Simulation summary

When cubic TiO$_{2}$ [Fm-3m] is calculated with r2SCAN, the bulk elastic modulus is 276 GPa. As measured, TiO2 (rutile, P42/mnm) has a bulk modulus of 216 GPa. When orthorhombic FeAlTiO$_{5}$ [Cmc2$_{1}$] is calculated with r²SCAN+U, the bulk elastic modulus is 201 GPa. We ran r2SCAN on TaMn11Ga3Sn [Pm-3m] and found that its bulk elastic modulus is 98 GPa. When tetragonal Li$_{5}$AgTa$_{2}$Te$_{8}$ [I-4m2] is calculated with r2SCAN, the bulk elastic modulus is 9 GPa. When monoclinic CuGaF$_{4}$ [P2$_{1}$/c] is calculated with r²SCAN+D4, the bulk elastic modulus is 30 GPa. We ran r2SCAN on coesite (SiO$_{2}$) and found that its bulk elastic modulus is 105 GPa. In the lab, SiO2 (C2/c) shows a bulk modulus of 96 GPa (coesite, single crystal, 298 K, isothermal, diamond-anvil single-crystal XRD). When cubic ordered In$_{0.25}$Al$_{0.75}$N [P-43m] is calculated with r2SCAN, the bulk elastic modulus is 190 GPa. We ran r2SCAN on Sc3Bi2Se [Fddd] and found that its bulk elastic modulus is 69 GPa. When FeAlBP3O12 [P63] is calculated with r²SCAN+U, the bulk elastic modulus is 82 GPa. We ran r²SCAN+U on orthorhombic La$_{3}$Ni$_{2}$O$_{7}$ [Cmcm] and found that its bulk elastic modulus is 156 GPa. Measurements on it find a bulk modulus of 143.6 GPa (bilayer Ruddlesden-Popper (2222), single crystal, high-pressure single-crystal XRD). We ran r2SCAN on monoclinic Bi$_{2}$Si$_{2}$O$_{7}$ [P2$_{1}$/c] and found that its bulk elastic modulus is 47 GPa. When monoclinic NdYO$_{2}$(O$_{2}$) [Cm] is calculated with r2SCAN, the bulk elastic modulus is 148 GPa. We ran r²SCAN+U on NaMnF3 [Pnma] and found that its bulk elastic modulus is 67 GPa. We ran r2SCAN on orthorhombic Li$_{2}$Mn$_{3}$Co$_{3}$NiGe$_{3}$ [Imm2] and found that its bulk elastic modulus is 127 GPa. We ran r²SCAN+U on BaLaMoTcO6 [Pc] and found that its bulk elastic modulus is 173 GPa. When hexagonal LiMgTa$_{2}$S$_{4}$Cl [P-6c2] is calculated with r2SCAN, the bulk elastic modulus is 80 GPa. We ran r²SCAN+rVV10 on orthorhombic NdAsSe [Pnma] and found that its bulk elastic modulus is 77 GPa. We ran PBEsol on tetragonal Hf$_{3}$Si$_{2}$N$_{3}$ [I4/mmm] and found that its bulk elastic modulus is 215 GPa. When Fe3Cu2Au3 [P4/mmm] is calculated with r2SCAN, the bulk elastic modulus is 160 GPa. When tetragonal Ag$_{2}$CdSiTe$_{4}$ [I-4] is calculated with r2SCAN, the bulk elastic modulus is 44 GPa. We ran r2SCAN on hexagonal KYHf$_{3}$CN$_{4}$ [P6$_{3}$mc] and found that its bulk elastic modulus is 157 GPa. We ran r²SCAN+rVV10 on tetragonal AuS [I4$_{1}$/a] and found that its bulk elastic modulus is 66 GPa. When Co2Mn5O8 [P21] is calculated with r²SCAN+U, the bulk elastic modulus is 73 GPa. When weissbergite (TlSbS2) [P-1] is calculated with r2SCAN, the bulk elastic modulus is 20 GPa.